Computed values

DFT (LDA) run on 3C-silicon carbide(110) slab (space group F-43m), H-capped slab of thickness 4.6 Å finished: electron affinity = 2.6 eV
HSE06@PBE run on lanthanum yttrium sulfide (space group P3m1) finished: calculated band gap = 3.1 eV; vs lab value: LaYS3 (P21/m): band gap 2.0 eV (at an unstated temperature)
DFT-PBEsol run on monoclinic CoGe (space group C2/m), (110) surface, 10.6 Å film finished: mean distance to the nearest neighbour = 2.328 Å, distance between the film's outermost nuclei = 10.01 Å, shortest distance between two atoms = 2.274 Å
PBE+D3(BJ) run on SbTaSe4 (space group Cm), two-dimensional crystal, 2 layers thick finished: cleavage energy = 0.5 J/m2
SevenNet-l3i5 (machine-learned potential) run on pyrite-type CdS2, sulfur-site antimony (SbS), 1 in every 16 substituted finished: substitution energy = 0.6 eV
DFT-PBEsol run on BaPtSi (space group P213) finished: volume = 24 Å³/atom
HSE06@PBE run on tetragonal hafnium oxide(100) slab, film 7.1 angstroms in thickness finished: calculated band gap = 5.5 eV; vs lab value: bulk HfO2 (phase not stated): band gap 5.8 eV (approximate value)
PET-OMat-S (machine-learned potential) run on TaW3 (space group Cmmm) finished: volume = 17 Å³/atom
DFT (LDA) run on dimanganese antimonide(100) slab (space group P4/nmm), film 3.9 angstroms in thickness (remark: not the ground state; doubtful: it includes the strain energy of another functional's geometry) finished: surface energy = 1.6 J/m2
PBE+D3 run on NaGeN(11-20) slab (space group P63mc), film 9.3 angstroms in thickness finished: ionization energy = 2.9 eV
vdW-DF run on B3 magnesium selenide(110) slab, film 4.2 angstroms in thickness finished: calculated band gap = 3.2 eV; vs lab value: bulk MgSe (zincblende, F-43m): band gap 4.0 eV
DFT-PBEsol run on ScTaGe2Te2 (space group P4mm), neutral tellurium-on-germanium antisite (TeGe), 24-atom simulation cell finished: density of states within about 0.4 eV of the Fermi level = 0.341 states/eV per atom